Computed values

crystal	space group	theory	remark	result	experiment
CaSnSiO5	C2/c	r²SCAN+D4	-	lattice constant a 6.669 Å; lattice constant b 8.888 Å; lattice constant c 7.147 Å; cell angle β 113.38 degrees	a = 6.668 Å (X-ray diffraction, on the paper's own axes)
orthorhombic Sr2(VO)3(SeO3)5	Pnma	LAK	-	lattice constant a 16.929 Å; lattice constant b 10.718 Å; lattice constant c 9.123 Å	a = 16.921, b = 10.644, c = 9.059 Å (293 K, diffraction, on the paper's own axes)
cubic Ba4Ag3Ge20 (barium silver germanide)	Pm-3n	revTPSS	-	lattice constant a 10.823 Å	a = 10.84 Å (diffraction)
rhombohedral TlBiTe2 (thallium bismuth telluride)	R-3m	BEEF-vdW	-	lattice constant a 4.629 Å; lattice constant c 24.416 Å	a = 4.509, c = 23.13 Å (F5_1)
orthorhombic iodine	Cmce	PBEsol	-	lattice constant a 7.512 Å; lattice constant b 4.396 Å; lattice constant c 9.626 Å	a = 7.258, b = 4.783, c = 9.824 Å (293 K, selected crystallographic value, on the paper's own axes)
calcite-type VBO3	R-3c	PBE+U	-	lattice constant a 4.663 Å; lattice constant c 14.763 Å	a = 4.573, c = 14.32 Å (diffraction)
tetragonal TlGaTe2 (thallium gallium telluride)	I4/mcm	vdW-DF3-opt2	-	lattice constant a 8.438 Å; lattice constant c 6.872 Å	a = 8.429 Å
LiLuF4	I41/a	vdW-DF-cx	-	lattice constant a 5.152 Å; lattice constant c 10.542 Å	a = 5.13, c = 10.55 Å
ScAlO3 perovskite	Pnma	revPBE	-	lattice constant a 5.281 Å; lattice constant b 7.364 Å; lattice constant c 4.997 Å	a = 5.231, b = 7.2, c = 4.936 Å (293 K, diffraction, on the paper's own axes)
chalcopyrite ZGP	-	PBE0	-	lattice constant a 5.470 Å; lattice constant c 10.725 Å	a = 5.465, c = 10.771 Å (chalcopyrite)
FeSi-type osmium monosilicide	P213	r²SCANh	-	lattice constant a 4.742 Å	a = 4.727 Å (experimental value quoted from Göransson et al.)
TlTaS3	Pnma	vdW-DF3-opt2	-	lattice constant a 9.196 Å; lattice constant b 3.494 Å; lattice constant c 14.248 Å	a = 9.228, b = 3.503, c = 14.209 Å (diffraction, on the paper's own axes)
CsSbSe2	P21/c	r²SCAN-L	-	lattice constant a 7.875 Å; lattice constant b 10.227 Å; lattice constant c 7.454 Å; cell angle β 101.72 degrees	-
monoclinic Li3NiCoMnO6	C2	HSE06	-	lattice constant a 4.943 Å; lattice constant b 8.543 Å; lattice constant c 5.011 Å; cell angle β 109.35 degrees	-
tetragonal scheelite BVO	-	r²SCAN	-	lattice constant a 5.129 Å; lattice constant c 11.621 Å	a = 5.147, c = 11.722 Å (tetragonal scheelite type)
sillenite-type Bi12GeO20	-	PBEsol	-	lattice constant a 10.119 Å	a = 10.145 Å
orthorhombic NiSO4 (nickel(II) sulfate)	Cmcm	rVV10	-	lattice constant a 5.218 Å; lattice constant b 7.908 Å; lattice constant c 6.358 Å	a = 5.155, b = 7.842, c = 6.338 Å (diffraction, on the paper's own axes)
cubic LiCu3TiS4 (lithium copper titanium sulfide)	P-43m	HSE06+D3	-	lattice constant a 5.395 Å	a = 5.506 Å (single crystal, 293 K, single-crystal X-ray diffraction)
orthorhombic germanium(IV) sulfide	-	AM05	it relaxed far from the starting structure	lattice constant a 10.854 Å; lattice constant b 22.795 Å; lattice constant c 8.430 Å	a = 11.66, b = 22.34, c = 6.86 Å (diffraction, on the paper's own axes)
BaSn2S5	Pccn	AM05	-	lattice constant a 6.671 Å; lattice constant b 10.697 Å; lattice constant c 11.460 Å	a = 6.674, b = 10.607, c = 11.394 Å (293 K, diffraction, on the paper's own axes)
benitoite (BaTiSi3O9)	-	r²SCAN+D4	-	lattice constant a 6.636 Å; lattice constant c 9.779 Å	a = 6.64, c = 9.76 Å (benitoite)
δ-AuSn	-	revPBE+D3	-	lattice constant a 4.311 Å; lattice constant c 5.586 Å	a = 4.323, c = 5.517 Å (δ)
tetragonal HgF (mercury(I) fluoride)	I4/mmm	HSE06	-	lattice constant a 3.834 Å; lattice constant c 10.865 Å	a = 3.673, c = 10.884 Å
Ti3O5(OH)2	C2/m	HSE06+D3	-	lattice constant a 15.713 Å; lattice constant b 3.701 Å; lattice constant c 9.350 Å; cell angle β 98.47 degrees	-
cubic silicon diarsenide	-	vdW-DF2	-	lattice constant a 6.386 Å	a = 6.023 Å (diffraction)
tetragonal CuFeS2 (copper iron sulfide)	I-42d	PBE+D3	D3 may have made this false	lattice constant a 5.183 Å; lattice constant c 10.201 Å	a = 5.251 Å (tetragonal)
α-Bi2O2(SeO3)	-	r²SCAN	-	lattice constant a 11.482 Å; lattice constant b 16.387 Å; lattice constant c 5.506 Å	a = 11.425, b = 16.244, c = 5.487 Å (293 K, diffraction, on the paper's own axes)
tetragonal intermetallic RuIn3	P42/mnm	PBEsol	-	lattice constant a 6.979 Å; lattice constant c 7.236 Å	a = 7.003, c = 7.247 Å (diffraction)
CuAs2O4	P42/mbc	optB86b-vdW	-	lattice constant a 8.652 Å; lattice constant c 5.588 Å	a = 8.592, c = 5.573 Å (trippkeite)
tetragonal K3NaSn3Se8 (potassium sodium tin selenide)	P4/nbm	vdW-DF3-opt2	-	lattice constant a 8.074 Å; lattice constant c 13.742 Å	-
L21 Pd2ZrIn	-	PBEsol	-	lattice constant a 6.532 Å	a = 6.536 Å (polycrystal, powder XRD)
cubic La3Se4 (lanthanum selenide)	I-43d	RPBE	-	lattice constant a 9.193 Å	a = 9.06 Å (diffraction)